{"formula": "hexagonal gallium nitride", "case": "+3.6% biaxial strain in the (11-20) plane, other dimensions held", "xc": "DFT (PBEsol)", "average nearest-neighbor distance ⟨dNN⟩ [Å]": 1.982, "shortest Ga–neighbor distance in the first coordination shell [Å]": 1.982, "longest Ga–X distance (X = first-shell neighbor) [Å]": 2.013}
{"formula": "AuI", "case": "sheet", "xc": "revPBE+D3(BJ)", "remark": "doubtful: it relaxed to a cell whose proportions differ from the given one's by over 8%", "VBM depth below vacuum [eV]": 4.62}
{"formula": "WMoO6", "case": "two-dimensional structure, +2% uniaxial strain in its plane, at right angles to a shortest lattice vector", "xc": "WC", "effective mass of electrons [mₑ]": 0.68}
{"formula": "lithium tantalate (LiTaO3)", "sg": "Cmcm, no. 63", "xc": "DFT (r2SCAN)", "relative energy vs. the R3c polymorph [meV per atom]": 198.5}
{"formula": "Ti2Mo5CrN8", "sg": "P3m1", "case": "+3% biaxial strain in the (0001) plane, other dimensions held", "xc": "DFT (PBE)", "computed band gap Eg [eV]": 0.00}
{"formula": "WNb2SnS8", "sg": "C2/m, no. 12", "xc": "PET-OMAD-S (machine-learned potential)", "bulk elastic modulus [GPa]": 46}
{"formula": "ZnSnO2", "sg": "Pmm2", "case": "at 6 GPa", "xc": "PBE0@PBE", "computed band gap Eg [eV]": 1.90}
{"formula": "In2GaScSb4", "sg": "P3m1, no. 156", "xc": "MACE-MPA-0+D3(BJ) (machine-learned potential)", "min. optical phonon freq. at Γ (imag. as negative) [cm^-1]": 15.54}
{"formula": "CsKSiF6", "sg": "F-43m, no. 216", "case": "+0.75% uniaxial strain along [110]", "xc": "PET-OMAD-S (machine-learned potential)", "energy difference ΔE with respect to the unstrained lattice [meV per atom]": 0.040, "σ_uniaxial (tensile > 0) [GPa]": 0.102}
{"formula": "In4TeSeS2", "sg": "Pm", "xc": "DFT (PBEsol)", "effective mass of electrons [mₑ]": 0.26}
{"formula": "GeSi3O8", "sg": "C2, no. 5", "case": "+0.8% biaxial strain in the (001) plane", "xc": "hybrid DFT (HSE06)", "computed band gap Eg [eV]": 6.92}
{"formula": "GaAlAsP", "sg": "Pmm2, no. 25", "case": "at 1.5 GPa", "xc": "DFT (PBEsol)", "computed minimum direct band gap [eV]": 1.342}
{"formula": "CoTi", "sg": "Pm-3m, no. 221", "xc": "DFT (PBEsol)", "remark": "doubtful", "magnetic moment [μ_B/atom]": 0.28}
{"formula": "As2SeS2", "case": "two-dimensional structure, -2% biaxial strain in its plane", "xc": "hybrid DFT (HSE06)", "computed minimum direct band gap [eV]": 3.078}
{"formula": "CdZnSe2", "sg": "R3m, no. 160", "observed": "CdZnSe2 (alloy, F-43m): band gap 2.1 eV (experimental value quoted from Adachi's 2009 compilation)", "xc": "DFT (r2SCAN)", "computed band gap Eg [eV]": 1.09}
{"formula": "PbSnSe2", "sg": "R-3m, no. 166", "xc": "DFT (r2SCAN)", "atomic volume [Å^3/atom]": 28.2}
{"formula": "HfAlC2", "sg": "P4/mmm, no. 123", "xc": "DFT (r2SCAN)", "atomic volume [Å^3/atom]": 11.4}
{"formula": "Zn3S2Te", "sg": "I-4m2, no. 119", "case": "-1.5% biaxial strain in the (001) plane", "xc": "Stillinger-Weber (force field)", "atomic volume [Å^3/atom]": 22.6}
{"formula": "Sn4Se5S3", "sg": "Cm, no. 8", "case": "Cm order with 58% unlike pairs", "xc": "PBE+D3(BJ)", "E_form [eV atom⁻¹]": -0.44}
{"formula": "WMoS2Se2", "sg": "P3m1, no. 156", "case": "+1.2% biaxial strain in the (0001) plane", "xc": "GFN1-xTB (tight binding)", "remark": "without LO-TO splitting", "top zone-centre optical mode [cm^-1]": 413}
{"formula": "TiV", "sg": "R-3m, no. 166", "xc": "PET-MAD-S 1.6 (machine-learned potential)", "E_form [eV atom⁻¹]": 0.20}
{"formula": "InGa2AlSe4", "sg": "P3m1, no. 156", "case": "+2% biaxial strain in the (0001) plane, other dimensions held", "xc": "PBE+D3(BJ)", "reciprocal of the direction-averaged inverse hole effective mass [mₑ]": 0.223, "energy difference ΔE with respect to the unstrained lattice [meV per atom]": 6.296, "average in-plane normal stress (+ tensile, − compressive) [GPa]": 1.965}
{"formula": "lanthanum yttrium oxide (LaYO3)", "sg": "C2/m, no. 12", "case": "-2% biaxial strain in the (001) plane", "xc": "PW91", "effective mass of electrons [mₑ]": 1.37}
{"formula": "Si2CGe", "sg": "Cm, no. 8", "case": "+2.4% biaxial strain in the (010) plane, other dimensions held", "xc": "DFT (PBEsol)", "electronic DOS in a window of about ±0.4 eV centered on the Fermi energy [states/eV per atom]": 0.209, "average in-plane normal stress (+ tensile, − compressive) [GPa]": 6.354}
{"formula": "Ge2SeTe", "sg": "Pmn21, no. 31", "xc": "rev-vdW-DF2", "remark": "doubtful: the gap is so narrow that the bands may be inverted", "effective mass of electrons [mₑ]": 0.24}
{"formula": "Bi2Sb4Se2Te7", "sg": "Cm, no. 8", "case": "-3% biaxial strain in the (100) plane", "xc": "PBE+D3(BJ)", "lattice parameter a [Å]": 22.70, "lattice constant b [Å]": 4.128, "lattice constant c [Å]": 9.888, "calculated density [g/cm^3]": 7.281, "average nearest-neighbor distance ⟨dNN⟩ [Å]": 2.959, "shortest Sb–neighbor distance in the first coordination shell [Å]": 2.819}
{"formula": "rhombohedral chromium tribromide", "case": "-1.5% biaxial strain in the (0001) plane", "xc": "r2SCAN+rVV10", "effective mass of electrons [mₑ]": 1.77}
{"formula": "cubic perovskite cesium lead chloride", "case": "+1.6% biaxial strain in the (001) plane", "xc": "DFT (LDA)", "computed band gap Eg [eV]": 1.98}
{"formula": "Y3In3AlGaN8", "sg": "Cm, no. 8", "case": "+1.2% uniaxial strain along [001]", "xc": "DFT (LDA)", "effective mass of electrons [mₑ]": 0.18}
{"formula": "AgInSn", "sg": "Cm, no. 8", "case": "+1% biaxial strain in the (010) plane", "xc": "revPBE", "electronic DOS in a window of about ±0.2 eV centered on the Fermi energy [states/eV per atom]": 0.443}
{"formula": "MgAl2SnO6", "sg": "R32, no. 155", "case": "at 8 GPa", "xc": "SCAN", "reciprocal of the direction-averaged inverse hole effective mass [mₑ]": 0.748}
{"formula": "Cs4BiVCl12", "sg": "P-3m1, no. 164", "xc": "DFT (PBE)", "calculated density [g/cm^3]": 3.247, "average nearest-neighbor distance ⟨dNN⟩ [Å]": 2.742, "lattice parameter a [Å]": 7.532, "lattice constant c [Å]": 12.67, "average of the 6 shortest interatomic distances from the V site [Å]": 2.299}